DFT-PBEsol gives AgSbTe (space group C2/m, No. 12) a volume per atom of 26.7 A^3/atom. DFT-PBEsol predicts that MgScNO (space group P4/mmm, No. 123) has a volume per atom of 10.5 A^3/atom. DFT-HSE06 predicts that La2ZnHg5Si2 (space group Amm2, No. 38) has a volume per atom of 22.7 A^3/atom. PET-OMat-S (machine-learned potential) predicts that Lu2Ti2O7 (space group C2/m, No. 12) (-1.5% uniaxial deformation along [001]) has a volume per atom of 14.3 A^3/atom. DFT-HSE06 predicts that MgZn3S3Se (space group Amm2, No. 38) has a volume per atom of 21.4 A^3/atom. DFT-r2SCAN gives MgZn2Hg3S5Se (space group Cm) a volume per atom of 23.7 A^3/atom. DFT-PBEsol predicts that CsNa2P (space group Pmmn, No. 59) has a volume per atom of 31.0 A^3/atom. DFT-PBEsol predicts that rhombohedral BaTiO3 (space group R3m) has a volume per atom of 12.7 A^3/atom. As measured, it has a volume of 12.85 Å³/atom (diffraction). r²SCAN+D3(BJ)-ATM+SOC predicts that Li4AuI2Cl (space group P2/m, No. 10) has a volume per atom of 22.0 A^3/atom. DFT-r2SCAN predicts that La3TeS2 (space group P-3m1, No. 164) has a volume per atom of 28.2 A^3/atom. DFT-PBEsol gives LaAgMo2O8 (space group I-4, No. 82) (+3% biaxial strain parallel to (001)) a volume per atom of 14.0 A^3/atom. DFT-PBEsol gives TiNbAl4 (space group Amm2) a volume per atom of 15.7 A^3/atom. HSE06+D3(BJ) gives CeNI (space group P4/nmm, No. 129) a volume per atom of 22.8 A^3/atom. SevenNet-l3i5 (machine-learned potential) predicts that BaLuO6Br (space group P312, No. 149) has a volume per atom of 16.3 A^3/atom. DFT-r2SCAN gives Ca2Ta2O7 (space group Fd-3m) a volume per atom of 12.9 A^3/atom. As measured, Ca2Ta2O7 (Fd-3m) has a volume of 12.67 Å³/atom (diffraction). PET-OMAD-S (machine-learned potential) gives LaCuOTe (space group P4/nmm) a volume per atom of 19.6 A^3/atom. vdW-DF gives BaMgAsBr (space group P4/nmm) a volume per atom of 31.4 A^3/atom. PET-OMat-S (machine-learned potential) predicts that YZrAl4 (space group F-43m) has a volume per atom of 19.0 A^3/atom. DFT-PBEsol gives TiPtNiAl (space group F-43m, No. 216) a volume per atom of 13.7 A^3/atom. DFT (LDA) gives B5N4Sb (space group I-4) a volume per atom of 7.7 A^3/atom. DFT-r2SCAN gives W3VC2N2 (space group R-3m) a volume per atom of 9.9 A^3/atom. DFT (LDA) gives MgCuZnCdSe4 (space group I-4, No. 82) (6 GPa) a volume per atom of 21.7 A^3/atom. r²SCAN+rVV10 predicts that ZnSbP (space group P3m1, No. 156) has a volume per atom of 19.8 A^3/atom. DFT-r2SCAN predicts that Rb5AgO2Te (space group P4/mmm, No. 123) has a volume per atom of 34.1 A^3/atom.